DFT results

BLYP gives tetragonal barium manganese phosphide (BaMn2P2) (I4/mmm, no. 139) a speed of sound for longitudinal waves of 4.31 km s⁻¹, a shear sound velocity of 2.51 km s⁻¹ and a Debye temperature of 294 K. Measurements on BaMn2P2 (I4/mmm) find a Debye temperature of 348 K (ThCr2Si2-type tetragonal, single crystal, calorimetric, low-temperature heat capacity).
DFT (r2SCAN) gives tetragonal cesium indium chloride (CsInCl3) (I4/m, no. 87) a cohesive energy per atom of 3.11 eV atom⁻¹.
BLYP predicts that Ba2YInSe5 (Cmc21) has a lattice parameter a of 4.377 Å, a unit cell dimension b of 19.651 Å and a cell length c of 13.810 Å. Experimentally, it has a = 4.252, b = 18.74, c = 13.271 Å (153 K, diffraction, on the paper's own axes).
AM05 predicts that orthorhombic barium iron selenide (BaFe2Se3) (Pnma, no. 62) has a V/N of 23 A^3/atom. Measurements on it find a volume of 24.50 Å³/atom (5 K, diffraction).
rVV10 predicts that cotunnite-type SnCl2 (Pnma) has a lattice parameter a of 7.744 Å, a unit cell dimension b of 4.440 Å and a cell length c of 9.203 Å. Measurements on it find a = 7.793, b = 4.43, c = 9.207 Å (diffraction, on the paper's own axes).
r2SCAN+D3 predicts that tetragonal uranium arsenide (UAs2) (P4/nmm, no. 129) (remark: in its own antiferromagnetic order) has a net spin moment of 0.0 μ_B/atom.
r2SCAN+D3 predicts that pyrochlore Ta2Sn2O7 has a V/N of 14 A^3/atom. Experiment gives it a volume of 13.08 Å³/atom (diffraction).
PBE0 predicts that orthorhombic barium mercury selenide (BaHgSe2) (Pmc21, no. 26) has a V/N of 32 A^3/atom. As measured, it has a volume of 30.76 Å³/atom (153 K, diffraction).
r2SCANh predicts that rhombohedral NaBO2 (R-3c, no. 167) has a calculated Eg (direct) of 5.81 eV.
DFT (r2SCAN) predicts that CsCl-type CsBr (Pm-3m) (remark: without LO-TO splitting) has an ω_max(Γ) of 69 cm-1. Experimentally, it has a highest zone-centre phonon of 76.39 cm⁻¹ (measured phonon dispersion).
DFT (LDA) predicts that monticellite (MgCaSiO4) (Pnma, no. 62) has a V/N of 12 A^3/atom. In experiments on it, the volume is 12.24 Å³/atom (diffraction).
r2SCAN+rVV10 gives AgI (F-43m) a lattice parameter a of 6.518 Å. As measured, it has a = 6.496 Å (miersite, sphalerite type, 298 K, X-ray diffraction).
r2SCAN0 gives berthierite (FeSb2S4) a formation energy from the elements of -0.5 eV atom⁻¹. Experiment gives it a formation enthalpy of -256.2 kJ/mol, or -0.3793 eV/atom (298.15 K, critical compilation of equilibrium and calorimetric data).
B3LYP predicts that kagome Sn2Fe3 has a lattice parameter a of 5.463 Å and a cell length c of 21.031 Å. Experimentally, it has a = 5.34, c = 19.8 Å.
hybrid DFT (HSE06) gives α-Zn3P2 (P42/nmc) a V/N of 19 A^3/atom. As measured, it has a volume of 18.59 Å³/atom (diffraction).
LAK predicts that monoclinic barium gallium selenide (Ba2GaSe4) (P21/c, no. 14) has a lattice parameter a of 13.446 Å, a unit cell dimension b of 6.549 Å, a cell length c of 21.311 Å and a unit cell parameter beta of 104.78 degrees. Experimentally, it has a = 13.239, b = 6.431, c = 20.643 Å (single crystal, single-crystal X-ray diffraction, on the paper's own axes).